[rMGGAC] BeZn4STe4 (space group I-4) (remark: doubtful): electron band mass = 0.49 m_0
[HSE06+BSE] cristobalite-type GeO2 (space group P4_12_12), -1% (100) biaxial strain: binding energy of the first direct exciton = 0.880 eV, refractive index at λ = 589 nm from the Bethe–Salpeter equation = 1.794 [experimental value: unstrained GeO2 (amorphous): refractive index 1.607 (at 589 nm)]
[DFT-PBEsol] VCu2AgSe4 (space group P-42m): bulk modulus = 35 GPa
[DFT-HSE06] Mo2Ti3Si2C7 (space group R3m), biaxially strained by -2.25% in the (0001) plane, cell otherwise fixed: E_strain = 19.43 meV/atom, average in-plane normal stress (+ tensile, − compressive) = -12.07 GPa
[DFT-r2SCAN] BePb3Sn2Te6 (space group C2/m): m_h* (harmonic average over directions) = 0.227 m_0
[DFT-r2SCAN] InSc3O6 (space group R-3): enthalpy of formation = -3.31 eV per atom
[r2SCAN+D3(BJ)-ATM] thortveitite (Sc2Si2O7) (space group C2/m), +1% uniaxial strain along [001]: lowest optical phonon frequency at Γ (imaginary shown as negative) = 139.6 1/cm, direction-averaged optical dielectric constant = 3.334, isotropically averaged refractive index n(λ → ∞) = 1.826 [experimental value: unstrained Sc2Si2O7 (thortveitite, C2/m): refractive index 1.756 (single crystal, at 589 nm, least principal value)]
[Stillinger-Weber (force field)] Zn4SSeTe2 (space group Cm): average volume per atom = 24.9 Å^3/atom
[DFT-r2SCAN] Ca3SrCl8 (space group Pm-3m): electron band mass = 0.77 m_0
[DFT-HSE06] Al2Ga3P4As (space group R3m): theoretical band gap E_g = 2.11 eV
[SevenNet-0 (machine-learned potential)] MgBe2ZnS4 (space group P-42m), +1% biaxial strain in the (001) plane (remark: without LO-TO splitting): top zone-centre optical mode = 523 1/cm
[DFT-r2SCAN] ZnCo4Cr3 (space group R-3m): average volume per atom = 11.3 Å^3/atom
[DFT-PBEsol] Cu3LaB (space group Pm-3m): bulk modulus = 118 GPa
[SevenNet-0 (machine-learned potential)] Sc2AsPO6 (space group R3m): Hill-averaged shear modulus G_H = 24.04 GPa, Hill-averaged Young's modulus = 64.42 GPa, elastic stiffness coefficient c11 = 135.2 GPa, elastic stiffness coefficient c12 = 75.83 GPa, elastic stiffness coefficient c13 = 39.43 GPa, elastic stiffness coefficient c33 = 72.80 GPa
[HSE06+D3(BJ)] Sn3GeS2Se6 (space group P3m1), +0.8% (0001) biaxial strain: average volume per atom = 23.3 Å^3/atom
[MS0] IrNiGe4 (space group P4/mmm): enthalpy of formation = -0.27 eV per atom
[GFN1-xTB (tight binding)] cubic BAs (space group F-43m): average volume per atom = 13.1 Å^3/atom [experimental value: volume 13.63 Å³/atom (diffraction)]
[HISS] LiKRbP (space group P6_3mc) (remark: doubtful: it relaxed to a cell whose proportions differ from the given one's by over 8%): average volume per atom = 30.4 Å^3/atom
[DFT-PBEsol] NiCoIrTa (space group I-4m2): electronic density of states near the Fermi level (within about 0.2 eV) = 1.137 states/eV per atom, mean Fermi speed = 2.622 10⁵ m/s, spin polarisation of the electronic states near the Fermi level = -36.02 %, Hill-averaged shear modulus G_H = 109.1 GPa, Hill-averaged Young's modulus = 289.0 GPa, elastic stiffness coefficient c11 = 364.0 GPa
[BEEF-vdW] Rh2MgSrGe2 (space group P-3m1): electronic density of states near the Fermi level (within about 0.2 eV) = 0.557 states/eV per atom
[DFT-PBEsol] CoIrRuNb (space group Pmmm), -1.6% (001) biaxial strain: average volume per atom = 13.3 Å^3/atom
[DFT-HSE06] SiGe9 (space group I-4m2), +1.6% strain along [110], no Poisson relaxation (remark: without LO-TO splitting): top zone-centre optical mode = 397 1/cm
[DFT-PBEsol] Rb2SCl4IBr (space group I4mm): lowest optical phonon frequency at Γ (imaginary shown as negative) = 18.48 1/cm
[rVV10] Ti3HfN4Br4 (space group Pm): average volume per atom = 17.2 Å^3/atom
[DFT-r2SCAN] RaS (space group Fm-3m): density = 5.902 g/cm³, average nearest-neighbour interatomic distance = 3.311 Å, lattice parameter a = 6.622 Å, average distance from the S site to its 6 nearest neighbors = 3.311 Å [experimental value: density 6.03 g/cm³, a = 6.575 Å]
[DD-RSH-CAM+SOC] Bi3InS6 (space group R3m), +4.5% biaxial strain in the (0001) plane, other dimensions held: theoretical band gap E_g = 0.84 eV
[HSE12+SOC] ScGe2SbSe4S (space group Cm) (remark: doubtful: the cell and its end members may not have kept one structure): enthalpy of mixing ΔH_mix from the Cm end members ScGe2SbSe5 and ScGe2SbS5 = 1.074 meV/atom
[PBEsol+SOC] L12 Ni3Fe (space group Pm-3m), -3% uniaxial strain along [110]: net magnetization = 1.17 μ_B/atom [experimental value: unstrained Ni3Fe (Cu3Au type, Pm-3m): saturation moment per atom 1.2 μB (0 K, ordered state)]
[DFT-r2SCAN] Ca3Hf3Sb2P4 (space group P-1) (remark: without LO-TO splitting): top zone-centre optical mode = 327 1/cm
[DFT-r2SCAN] BiOsBa2O6 (space group R-3) (remark: not the ground state): enthalpy of formation = -2.05 eV per atom
[MACE-MPA-0 (machine-learned potential)] LaVO4 (space group I41/a), at 1.5 GPa: average volume per atom = 13.7 Å^3/atom [experimental value: LaVO4 (P21/c) at ambient pressure: volume 13.91 Å³/atom (diffraction)]
[DFT-HSE06] Y6AlSnC2 (space group Fm-3m): lowest optical phonon frequency at Γ (imaginary shown as negative) = 56.75 1/cm